Simulation summary

At the RPBE level, Ga3N2P in P3m1 shows a density of states within about 0.2 eV of the Fermi level of 0.071 states/eV per atom.
At the DFT-PBE level, InGaAlAs3 in Cm, no. 8 (remark: doubtful: the gap is so narrow that the bands may be inverted) shows a mean electron mass of 0.03 electron masses.
According to vdW-DF-C09, Ru4GeSn3 in R3, no. 146 (remark: doubtful: it includes the strain energy of another functional's geometry) has an energy of formation of -0.01 eV per atom.
According to DFT-PBE, NbCrCSi in P4/mmm, no. 123 has a calculated band gap of 0.00 eV.
According to DFT-r2SCAN, chalcopyrite CdSnSb2 has an elastic constant C44 of 27.14 GPa, a Poisson's ratio (Hill average) of 0.294, a longitudinal speed of sound in a polycrystal of 3.511 km/s, a transverse speed of sound in a polycrystal of 1.896 km/s and an elastic Debye temperature of 192.9 K.
According to MACE-MPA-0 (machine-learned potential), Mo2Ir2NiSi4 in P3m1, no. 156 has an elastic constant C11 of 189.6 GPa, an elastic constant C12 of 133.7 GPa, an elastic constant C13 of 142.0 GPa, an elastic constant C33 of 193.0 GPa and an elastic constant C44 of -2.68 GPa.
According to DFT-PBE, Ti2ZnSn in Pmmm, no. 47 has a bulk modulus of 106 GPa.
According to DFT-r2SCAN, MoPtNiAl3 in Amm2, no. 38 (-2.4% uniaxial deformation along [100]) has a density of states within about 0.2 eV of the Fermi level of 0.622 states/eV per atom, an energy relative to the unstrained cell of 3.021 meV/atom and a uniaxial stress, positive in tension of -2.166 GPa.
At the DFT-HSE06 level, a nanosheet of MnFeBr4 (uniaxial ΔL/L_0 = +4% along the in-plane direction orthogonal to a shortest lattice vector) shows a net moment of 1.50 μB per atom.
According to DFT-PBE, HfZrN2 in P-6m2, no. 187 (+3.6% axial strain along [0001] at fixed cross-section) has a calculated band gap of 0.00 eV.
At the HSE06@PBE level, Be2C in Fm-3m (+3% uniaxial strain along [110], other dimensions held) shows a calculated smallest direct gap of 4.718 eV.
According to AM05, PdNi in P-6m2, no. 187 (ε_biax = -1.5% in the (10-10) plane) has a volume of 12.5 Å³ per atom.
Experiment gives CsCu2Br3 (Cmcm) a volume of 29.52 Å³/atom (diffraction). At the PET-OMat-S (machine-learned potential) level, CsCu2Br3 in Cmcm, no. 63 shows a volume of 30.7 Å³ per atom.
At the PBE+D3(BJ) level, HfZrS3Se in P3m1, no. 156 shows a volume of 22.3 Å³ per atom.
Experiment gives TiGe (orthorhombic, Pmm2) a density of 5.86 g/cm³. At the DFT-PBE level, TiGe in P6_3/mmc, no. 194 shows a density of 5.541 g/cm³, a mean distance to the nearest neighbour of 2.629 Å, a lattice constant a of 3.590 Å, a lattice constant c of 6.469 Å and a mean distance from the Ti site to its 6 nearest neighbours of 2.629 Å.
At the DFT-PBE level, Ge2N2O in Cmc2_1, no. 36 (+2.4% axial strain along [001] at fixed cross-section) shows a mean electron mass of 0.31 electron masses.
Experiment gives CeOCl (P4/nmm) a volume of 19.08 Å³/atom (diffraction). At the MACE-MPA-0 (machine-learned potential) level, CeOCl in P4/nmm, no. 129 shows a volume of 18.8 Å³ per atom.
At the vdW-DF2 level, NbSbCl in P3m1, no. 156 shows an energy of formation of -0.48 eV per atom.
According to MACE-MPA-0 (machine-learned potential), Ge3Sn in P-4m2 (+1% biaxial strain in the (100) plane) has a volume of 26.4 Å³ per atom.
According to HSE06@PBE, BaCaYNbO6 in F-43m, no. 216 has a calculated smallest direct gap of 4.851 eV.
According to SevenNet-0 (machine-learned potential), beta-Ta in P42/mnm (+0.5% biaxial strain in the (001) plane) has an energy relative to the unstrained cell of 0.547 meV/atom and a mean in-plane stress, positive in tension of 0.894 GPa.
At the HSE06@PBE level, LaH2F in P6/mmm, no. 191 (-2% uniaxial deformation along [11-20]) shows a calculated band gap of 3.15 eV.
At the SevenNet-l3i5 (machine-learned potential) level, Te2SiO6 in P2_1/c, no. 14 shows a shear modulus (Hill average) of 25.87 GPa, a Young's modulus (Hill average) of 62.97 GPa, a Poisson's ratio (Hill average) of 0.217, a longitudinal speed of sound in a polycrystal of 3.858 km/s, a transverse speed of sound in a polycrystal of 2.319 km/s and an elastic Debye temperature of 312.8 K.
Measurements on TiO2 (anatase, I41/amd) find a smallest direct gap of 3.5 eV. At the SCAN level, cubic TiO2 in Fm-3m, no. 225 shows a calculated smallest direct gap of 2.179 eV.
At the SevenNet-l3i5 (machine-learned potential) level, HfZr3S8 in Cmmm (remark: doubtful: it relaxed to a cell whose proportions differ from the given one's by over 8%; without LO-TO splitting) shows a top optical phonon of 355 cm⁻¹.
Experimentally, unstrained Ga2PAs (alloy, F-43m) has a band gap of 2.0 eV (300 K). At the DFT-PBE level, Ga2PAs in P3m1, no. 156 (at the lattice parameters of In2PAs) shows a calculated band gap of 0.00 eV.
According to PBE+U, CoNi2OF4 in Cmc2_1, no. 36 has a net moment of 0.38 μB per atom.
At the DFT-PBE level, SrCaNCl in R3m, no. 160 (+3.6% biaxial strain in (0001), no Poisson relaxation) shows a calculated smallest direct gap of 2.177 eV.
According to DFT-PBEsol, Ge7C in P3m1, no. 156 (ε_biax = -1.6% in the (0001) plane) has a calculated band gap of 0.00 eV.
In the lab, unstrained Ga7Te10 (R32) shows a volume of 31.10 Å³/atom (diffraction). At the PET-MAD-S 1.6 (machine-learned potential) level, Ga7Te10 in R32 (+2% biaxial strain in the (0001) plane) shows a volume of 33.4 Å³ per atom.
At the DFT (LDA) level, a sheet of ZnFePBr (remark: not the ground state) shows a calculated band gap of 0.00 eV.
According to DFT-r2SCAN, MgGe3O7 in C2, no. 5 has a volume of 11.1 Å³ per atom.